DFT results

LDA predicts that gallium tin selenide (GaSnSe3) (No. 162) has an energy of formation of -0.28 eV per atom.
PBEsol+D3 predicts that potassium thallium sulfide (KTlS) (No. 156) has an energy of formation of -0.87 eV per atom.
WC gives SrPdPt3Ag intermetallic (No. 160) (remark: doubtful: it includes the strain energy of another functional's geometry) an energy of formation of -0.41 eV per atom.
TPSS predicts that CGe2Pb5 (No. 121) (remark: doubtful: it includes the strain energy of another functional's geometry) has an energy of formation of 0.65 eV per atom.
PBEsol gives zirconium molybdenum nickel silicide (ZrMoNiSi3) (No. 38) an energy of formation of -0.53 eV per atom.
WC gives Ti3VC3N (No. 38) (remark: doubtful: it includes the strain energy of another functional's geometry) an energy of formation of -1.19 eV per atom.
HSE06 predicts that InGa2Al3P6 (P3m1) has an energy of formation of -0.57 eV per atom.
r2SCAN predicts that molybdenum titanium carbide (MoTi4C5) (No. 87) has an energy of formation of -0.89 eV per atom.
PET-OMat-S (machine-learned potential) gives Ti2NiPd5 intermetallic (No. 139) an energy of formation of -0.59 eV per atom.
optB86b-vdW predicts that Sn3Si4Ge2C3 (No. 8) (remark: doubtful: it includes the strain energy of another functional's geometry) has an energy of formation of 0.43 eV per atom.
r2SCAN+rVV10 predicts that lanthanum oxide (La2O) (No. 186) has an energy of formation of -1.90 eV per atom.
optB88-vdW gives Y2RuCoZn intermetallic (No. 44) (remark: doubtful: it includes the strain energy of another functional's geometry) an energy of formation of -0.39 eV per atom.
rev-vdW-DF2 predicts that hafnium titanium telluride (Hf2TiTe6) (No. 12) has an energy of formation of -0.82 eV per atom.
LDA predicts that Al4SnSiTe2 (No. 82) has an energy of formation of -0.10 eV per atom.
PBEsol predicts that SrNiLiGa intermetallic (No. 160) has an energy of formation of -0.26 eV per atom.
HSE06 gives Sr4AuGa intermetallic (No. 123) an energy of formation of -0.37 eV per atom.
r2SCAN gives B19 TiPd an energy of formation of -0.55 eV per atom.
PBEsol gives Be5Se2Te3 (No. 119) an energy of formation of -0.50 eV per atom.
r2SCAN predicts that Zn4SnSSe4 (No. 160) has an energy of formation of -0.51 eV per atom.
r2SCAN gives lanthanum hafnium zirconium germanide (La4HfZr3Ge4) (No. 12) an energy of formation of -0.71 eV per atom.
MACE-MPA-0+D3(BJ) (machine-learned potential) predicts that Ba2BiNbO6 (C2/m) has an energy of formation of -2.66 eV per atom.
PBEsol predicts that zirconium tantalum carbide (ZrTa5C6) (No. 164) has an energy of formation of -0.74 eV per atom.
PET-OMAD-S (machine-learned potential) predicts that Al5As4Sb (No. 44) has an energy of formation of -0.36 eV per atom.
TM predicts that potassium platinum oxide (K2PtO2) (No. 36) (remark: doubtful: it includes the strain energy of another functional's geometry) has an energy of formation of -1.10 eV per atom.
MACE-MPA-0 (machine-learned potential) gives WGaAl2 intermetallic (No. 139) an energy of formation of -0.11 eV per atom.
PBEsol predicts that Ru4CuPtAl6 intermetallic (No. 12) has an energy of formation of -0.75 eV per atom.
MACE-MPA-0 (machine-learned potential) predicts that lutetium aluminum tantalum oxide (LuAlTa2O8) (No. 10) has an energy of formation of -3.21 eV per atom.
PBEsol gives Mg2SSe (No. 115) an energy of formation of -0.95 eV per atom.
PBEsol gives ZnGeSb (P-3m1) an energy of formation of 0.13 eV per atom.
r2SCAN+D4 gives Cd2Zn3S2Se3 (No. 160) an energy of formation of -0.83 eV per atom.
r2SCAN predicts that Ti3Al (P63/mmc) has an energy of formation of -0.31 eV per atom. Measurements on it find a formation enthalpy of -96 kJ/mol.
PBEsol predicts that ZnLi2SiS4 (No. 31) has an energy of formation of -1.04 eV per atom.